Computed values

At the r²SCAN+SOC level, MgZrCSe (P3m1) shows a calculated smallest direct gap of 1.370 eV.
According to DFT (r2SCAN), ZnGa<sub>6</sub>SiN<sub>8</sub> (Pm) (lattice parameters set to ZnIn<sub>6</sub>SiN<sub>8</sub> values) has a calculated smallest direct gap of 0.668 eV.
According to mBJ, TaO2F (P4/mmm) (-2.4% uniaxial strain along [001]) has a calculated smallest direct gap of 4.062 eV. As measured, unstrained TaO2F (perovskite-type with empty A site, Pm-3m) has a band gap of 4.1 eV (powder, diffuse reflectance).
At the HSEsol level, Cd2Mg3S3Se2 (R3m) shows a calculated smallest direct gap of 2.768 eV.
At the DFT (r2SCAN) level, rocksalt LaN (Fm-3m) shows a calculated smallest direct gap of 0.246 eV.
At the HSE06@PBE level, a free-standing 2D crystal of MoSTe (ε<sub>xx</sub> = +2%, other strain components zero, x ∥ shortest lattice vector) shows a calculated smallest direct gap of 1.743 eV.
According to DFT (PBEsol), Pb2HfSnO6 (Pmm2) has a calculated smallest direct gap of 2.459 eV.
At the DFT (PBEsol) level, Cu2CdTiTe4 (I-42m) (+1% uniaxial strain along [110]) shows a calculated smallest direct gap of 0.367 eV.
According to DFT (PBEsol), Cd3ZnSe3Te (P3m1) has a calculated smallest direct gap of 0.480 eV.
According to PBE0@PBE, KO<sub>3</sub>Br (R3m) (under uniaxial strain of +0.8% in the [1-100] direction) has a calculated smallest direct gap of 6.290 eV.
According to DFT (PBE), zinc-blende GeC (F-43m) has a calculated smallest direct gap of 3.136 eV.
At the B3LYP level, wurtzite CdO (P63mc) shows a calculated smallest direct gap of 1.243 eV. In the lab, CdO (cubic, Fm-3m) shows a smallest direct gap of 2.27 eV.
At the PBE0@PBE level, Ga<sub>2</sub>PAs (P3m1) (under biaxial strain of +3% in the (0001) plane) shows a calculated smallest direct gap of 1.777 eV. Experiment gives GaP0.5As0.5 (alloy, F-43m) a smallest direct gap of 2.04 eV (polycrystal, 1e+17 carriers per cm³, 300 K, electroreflectance).
According to DFT (LDA), Al3As2Sb (I-4m2) has a calculated smallest direct gap of 1.274 eV.
At the PBE+D3(BJ) level, InTe (P6<sub>3</sub>/mmc) (uniaxial strain ∥ [11-20]: +1.6%, transverse dimensions constant) shows a calculated smallest direct gap of 0.193 eV. Experimentally, InTe (P63/mmc) has a band gap of 1.8 eV (film, 2 layers, scanning tunnelling spectroscopy).
According to HSE06@PBE, Mg<sub>4</sub>SeTe<sub>3</sub> (P-4m2) (under biaxial strain of +0.75% in the (100) plane) has a calculated smallest direct gap of 2.909 eV.
According to hybrid DFT (HSE06), Cs<sub>3</sub>RbPt<sub>2</sub>Cl<sub>12</sub> (P-4m2) (under +4.5% shear between [001] and [100]) has a calculated smallest direct gap of 3.420 eV.
According to PBEsol0, tetragonal BaPbO3 (I4/mcm) has a calculated smallest direct gap of 1.101 eV.
According to DFT (LDA), SiZrO<sub>4</sub> (Pmmn) has a calculated smallest direct gap of 2.504 eV.
According to HSE06@PBE, BaSrZr<sub>2</sub>O<sub>6</sub> (Amm2) (starting from the monoclinic Cm structure) has a calculated smallest direct gap of 5.419 eV.
At the PBE0 level, GeSiO<sub>4</sub> (F-43m) shows a calculated smallest direct gap of 6.726 eV.
At the PBE0 level, 4H-Ge (P63/mmc) (+2.25% biaxial strain in the (0001) plane) (remark: doubtful: the step to a band edge, which was taken from another method's bands, may not hold here) shows a calculated smallest direct gap of 0.657 eV.
According to DFT (PBEsol), calcite-type GaBO<sub>3</sub> (ε<sub>biax</sub> = +2.4% in the (0001) plane, all other strains zero) has a calculated smallest direct gap of 3.522 eV.
At the PBE0@PBE level, Au<sub>2</sub>O<sub>3</sub> (Fdd2) shows a calculated smallest direct gap of 3.314 eV.
At the LDA (VWN) level, elpasolite Cs<sub>2</sub>LiYCl<sub>6</sub> (1.5 GPa) shows a calculated smallest direct gap of 4.706 eV. As measured, Cs2LiYCl6 (Fm-3m) at ambient pressure has a band gap of 7.5 eV (estimate from optical spectroscopy).
According to HSE06@PBE, a free-standing 2D crystal of TlGaS<sub>2</sub> (lattice parameters set to TlGaSe<sub>2</sub> values) has a calculated smallest direct gap of 1.614 eV.
At the DFT (PBEsol) level, GaAl2AsSb2 (P3m1) (-2% biaxial strain in the (11-20) plane) (remark: doubtful: the gap is so narrow that the bands may be crossed or inverted) shows a calculated smallest direct gap of 0.092 eV.
At the DFT (PBE) level, berlinite (AlPO<sub>4</sub>) shows a calculated smallest direct gap of 5.788 eV.
According to HSE06@PBE, CsKCl<sub>2</sub> (R-3m) has a calculated smallest direct gap of 6.343 eV.
At the DFT (PBE) level, pyrochlore Y<sub>2</sub>Ge<sub>2</sub>O<sub>7</sub> (Fd-3m) (under uniaxial strain of -1.2% in the [111] direction) shows a calculated smallest direct gap of 3.244 eV.
According to DFT (PBE), BaMnAsBi (I-4m2) (lattice parameters set to BaMnSbBi values) (remark: doubtful: the gap is so narrow that the bands may be crossed or inverted) has a calculated smallest direct gap of 0.228 eV.
According to DFT (LDA), CdZnTi2O6 (R3) (+1% biaxial strain in the (0001) plane) has a calculated smallest direct gap of 3.147 eV.